Computed values

RuNi (space group P4/nmm) was studied in r2SCAN+rVV10 (remark: doubtful: it includes the strain energy of another functional's geometry), where its E_form equals 0.1 eV atom⁻¹.

TiRhCu4 (space group F-43m) was studied in SOGGA (remark: doubtful: the average over energy may be far from the value at the Fermi level itself, and can even change the other way), where its density of states within about 0.4 eV of the Fermi energy equals 0.633 states/eV per atom.

RbKAgP (space group Ama2) was studied in PBEsol+D3(BJ) (remark: doubtful: it includes the strain energy of another functional's geometry), where its E_form equals -0.3 eV atom⁻¹.

In experiments on IrGe (Pnma), the formation enthalpy is -66.21 kJ/mol (direct synthesis calorimetry). Within PET-MAD-S 1.6 (machine-learned potential), IrGe (space group Pnma) is found to have an E_form of -0.3 eV atom⁻¹.